Computed values

crystal	symmetry	system	theory	remark	average volume per atom [Å³/atom]	experiment
FeCr2Se4	C2/m	-3% biaxial strain in the (010) plane	DFT-r2SCAN	-	15.4	-
CoCuAl₃ intermetallic	P3m1	+1% biaxial strain in the (11-20) plane	CHGNet 0.3.0 (machine-learned potential)	-	14.2	-
ErCr4Al8	I4/mmm	-	DFT-PBE	-	15.4	-
SiGe₁₁	P3m1	+1.5% uniaxial strain along [11-20]	DFT-PBE	-	23.8	-
Cu2FI	P3m1	-	SevenNet-0 (machine-learned potential)	doubtful: it relaxed to a cell whose proportions differ from the given one's by over 8%	18.5	-
magnesium zinc telluride (MgZnTe₂)	P4̄m2	+2% biaxial strain in the (001) plane	DFT-PBEsol	-	31.1	-
LaSb2As3	P-6m2	-0.75% biaxial strain in the (10-10) plane	PET-OMAD-S (machine-learned potential)	-	25.7	-
ScTa intermetallic	P3̄m1	-	DFT-r2SCAN	-	20.6	-
cubic K₂TeCl₆	Fm3̄m	at 4 GPa	DFT-r2SCAN	-	25.1	K2TeCl6 (Fm-3m) at ambient pressure: volume = 28.96 Å³/atom (diffraction)
zirconium titanium silicide (ZrTiSi₂)	Pmmm	-	DFT-PBE	-	16.4	-
hafnium zirconium selenide (Hf₃ZrSe₈)	Amm2	-	SevenNet-0 (machine-learned potential)	-	23.6	-
ruthenium nickel silicide (RuNiSi₂)	P2₁	-	DFT-PBEsol	-	12.0	-
scandium indium nitride (Sc₃InN₄)	R3̄m	-	DFT-PBE	-	11.9	-
Sb₂Se₂Te	R3m	+1% biaxial strain in the (0001) plane	PBE+D3(BJ)	-	28.1	unstrained Sb2Se2Te (R3m): volume = 28.79 Å³/atom (diffraction)
zinc mercury telluride (ZnHgTe₂)	R3m	-	Stillinger-Weber (force field)	-	30.9	-
HfZrO4	P-4m2	-	DFT-r2SCAN	-	11.1	-
molybdenum aluminum nitride (MoAlN)	P4/nmm	-	DFT-PBE	-	12.4	-
La₃Ir₈Ag intermetallic	R3m	-0.75% biaxial strain in the (0001) plane	DFT-PBEsol	-	18.1	-
SbB3N2P2	Pm	at 20 GPa	DFT-PBEsol	-	9.6	-
Ga₂ScB₃N₆	Cm	-	DFT-PBEsol	-	8.9	-
AlIn₃P₃Sb	Amm2	-	PET-MAD-S 1.6 (machine-learned potential)	-	26.5	-
Li4BiH4	I4/m	-	PET-OMat-S (machine-learned potential)	doubtful: it relaxed to a cell whose proportions differ from the given one's by over 8%	11.2	-
RbAsF₆	R3̄	at 6 GPa	PET-OMat-S+D3(BJ) (machine-learned potential)	-	13.4	-
matlockite (PbFCl)	-	-	SevenNet-l3i5 (machine-learned potential)	-	21.1	volume = 20.31 Å³/atom (diffraction)